potassium beryllium arsenide KBeAs [#12] by r²SCAN => formation energy -0.56 eV per atom
cadmium aluminum selenide CdAl₂Se₄ [#227] by r2SCAN+rVV10 => formation energy -0.92 eV per atom
Mn2PtAl [I4/mmm] by r²SCAN => formation energy -0.52 eV per atom
Bi₂TeSe₂ [#160] by HSE06+D3 => formation energy -0.38 eV per atom [measured: Bi2TeSe2 (R-3m): formation enthalpy = -128 kJ/mol]
bismuth bromide BiBr₃ [#14] by r2SCAN+rVV10 => formation energy -0.80 eV per atom [measured: formation enthalpy = -276 kJ/mol (at 298 K)]
LiAl2TaN4 [I-4] by r²SCAN => formation energy -1.33 eV per atom
cadmium tin telluride CdSn₄Te₅ [#156] by r2SCAN+rVV10 => formation energy -0.31 eV per atom
Pb₂OF₂ [#15] by r2SCAN+rVV10 => formation energy -2.02 eV per atom
Sc2AsSe [P63/mmc] by r²SCAN => formation energy -1.77 eV per atom
Sr-La-Rh compound SrLaRh₄ [#216] by r²SCAN => formation energy -0.51 eV per atom
PbLaAuF8 [I-4] by r²SCAN => formation energy -2.62 eV per atom
alpha-ZrNI by vdW-DF-cx => formation energy -1.51 eV per atom
palladium silver hydride Pd₂AgH₂ [#139] by r²SCAN => formation energy -0.07 eV per atom
cesium palladium lead hydride Cs₄PdPb₂H₈ [#164] by r²SCAN => formation energy -0.24 eV per atom
LaAcBr2 [P-3m1] by r2SCAN+rVV10 => formation energy -1.55 eV per atom
yttrium copper oxide Y₂CuO₅ [#87], NM calculation by r2SCAN+rVV10 => formation energy -2.51 eV per atom
InSbSe3 [R3m] by r²SCAN => formation energy -0.47 eV per atom
RbNbS3 [Cmc21] by r2SCAN+rVV10 => formation energy -1.28 eV per atom
silver beryllium aluminum sulfide AgBe₃AlS₅ [#157] by r²SCAN => formation energy -1.06 eV per atom
CaBiS₂I [#12] by r2SCAN+rVV10 => formation energy -1.27 eV per atom
Ge₅Te₄I₂ [#164] by vdW-DF-cx => formation energy -0.15 eV per atom
scandium oxide Sc₂O₃ [#167] by r²SCAN => formation energy -3.82 eV per atom [measured: Sc2O3 (Ia-3): formation enthalpy = -1906.7 kJ/mol (298 K)]
rhodium vanadium oxide RhVO₄ [#109] by r2SCAN+rVV10 => formation energy -1.88 eV per atom
Cs₂PbI₂Br₂ [#139] by r2SCAN+rVV10 => formation energy -1.50 eV per atom